1. Ag3O12V4 in P2/c: r2SCAN+U atomic volume 14 Å³ per atom
2. CuS8Sn4 in F-43m: r2SCAN+rVV10 atomic volume 22 Å³ per atom
3. CuIn3Nd2 in P3m1: r2SCAN meta-GGA atomic volume 25 Å³ per atom
4. InLi5Se4 in P21/m: r2SCAN+rVV10 atomic volume 20 Å³ per atom
5. Se2Zn in P-421m: HSE06 hybrid DFT atomic volume 29 Å³ per atom
6. AsSb3Te6 in R3m: r2SCAN+rVV10 atomic volume 32 Å³ per atom
7. Ba2GaTe4 in P21/c: r2SCAN+rVV10 atomic volume 37 Å³ per atom
8. CuAu-I In0.5Al0.5As: r2SCAN meta-GGA atomic volume 25 Å³ per atom
9. O32TaV7Y8 in I-4: B3LYP atomic volume 12 Å³ per atom
10. AsAuTe in C2/m: r2SCAN+rVV10 atomic volume 24 Å³ per atom
11. Al8AsIn24P31 in R3m: r2SCANh atomic volume 24 Å³ per atom
12. Ag2GeMgO4 in Pc: r2SCAN meta-GGA atomic volume 14 Å³ per atom
13. GdNbO4 in C2/c: r2SCAN+rVV10 atomic volume 13 Å³ per atom
14. FO3TeY in P21/m: r2SCAN meta-GGA atomic volume 18 Å³ per atom
15. FeGaO4Zn in Imma: r2SCAN meta-GGA atomic volume 11 Å³ per atom
16. berlinite-type GaO4P: r2SCAN+rVV10 atomic volume 12 Å³ per atom; vs expt.: volume = 12.74 Å³/atom (293 K, diffraction)
17. Co5Fe in Cmmm: r2SCAN meta-GGA atomic volume 11 Å³ per atom
18. CuGeSiP3 in Cm: DFT (PBEsol) atomic volume 18 Å³ per atom
19. rutile O2Rh: r2SCAN meta-GGA atomic volume 10 Å³ per atom
20. Hg3In2Se6 in R3: HSE06 hybrid DFT atomic volume 30 Å³ per atom
21. Al15Mg8NiO32 in R-3m: r2SCAN meta-GGA atomic volume 9 Å³ per atom
22. In2Te5(II): r2SCAN+rVV10 atomic volume 35 Å³ per atom; vs expt.: volume = 35.19 Å³/atom (diffraction)
23. Hf15N8Y in Imm2: r2SCAN meta-GGA atomic volume 16 Å³ per atom
24. Cs2NaO4V in P21/m: r2SCAN meta-GGA atomic volume 19 Å³ per atom; vs expt.: volume = 20.14 Å³/atom (diffraction)